Calculations on Al2GaBNP3 (space group Amm2) with GGA-PBEsol yield a bulk modulus of 116 GPa.
With GGA-PBEsol, we obtain for cubic tellurium(001) (space group Pm-3m) (film 19.2 angstroms in thickness) a density of states within about 0.2 eV of the Fermi level of 0.612 states/eV per atom.
Calculations on CsCl-type LiPb with GGA-PBEsol (remark: doubtful: it includes the strain energy of another functional's geometry) yield an energy of formation of -0.30 eV/atom. As measured, it has a formation enthalpy of -61.2 kJ/mol (β-brass type, 298 K).
With r²SCAN+D3(BJ), we obtain for the (010) surface of Ga3NPAs (space group Cm) (3.7 Å film) an ionization energy of 5.82 eV.
With RPBE, we obtain for rhombohedral ordered Al0.5In1.5O3 (space group R3) (remark: doubtful) a hole mass (harmonic mean over directions) of 2.357 m_e.
Calculations on a two-dimensional structure of Mo1 S3 Te1 W1 with GGA-PBE (remark: doubtful) yield an ionization energy of 5.91 eV.
Calculations on Heusler LiPd2Ge(110) (film 6.4 angstroms in thickness) with WC yield a calculated band gap of 0.00 eV. In the lab, bulk LiPd2Ge (Fm-3m) shows a band gap of 0 eV (a metal, no gap).
With HSE06@PBE, we obtain for the (10-10) surface of w-BN (space group P63mc) (6.6 Å film) an ionization energy of 6.53 eV.
With GGA-PBE, we obtain for a two-dimensional structure of tetragonal lithium hydroxide (space group P4/nmm) (5-layer slab) an electron affinity of 0.68 eV.
With GGA-PBE, we obtain for substitutional zinc on the aluminum site in trigonal Al1 B1 P2 (space group P3m1) (1 in every 9 substituted) (remark: doubtful: the k-points may have missed a band edge, or a crossing of bands) a calculated widest gap near the Fermi level of 0.375 eV and a calculated gap between filled and empty levels of 0.000 eV.
Calculations on substitutional selenium on the phosphorus site in gallium phosphide (1 in every 16 substituted) with GGA-PBEsol yield a substitution energy of 0.85 eV.
With PW91, we obtain for trigonal Ge2 Pb3 Si1(11-20) (space group P3m1) (film 4.5 angstroms in thickness) a calculated smallest direct gap of 0.577 eV.
With GGA-PBE, we obtain for tetragonal C7 Si1 (space group P-42m) ((001) biaxial strain, ε_∥ = +0.8%) a calculated widest gap near the Fermi level of 2.433 eV and a calculated gap between filled and empty levels of 2.433 eV.
Calculations on indium phosphide(110) (film 6.3 angstroms in thickness) with GGA-PBEsol yield an ionization energy of 5.38 eV. Measurements on the (110) surface of InP (F-43m) find an ionisation energy of 5.69 eV ((110) face, photothreshold).
Calculations on trigonal Cd2 Hg1 Se1 Te2(11-20) (space group P3m1) (film 9.0 angstroms in thickness) with HSEsol yield a calculated band gap of 1.80 eV.
Calculations on AgTe2Se (space group I4/mmm) with MACE-MPA-0 (machine-learned potential) yield a bulk modulus of 50 GPa.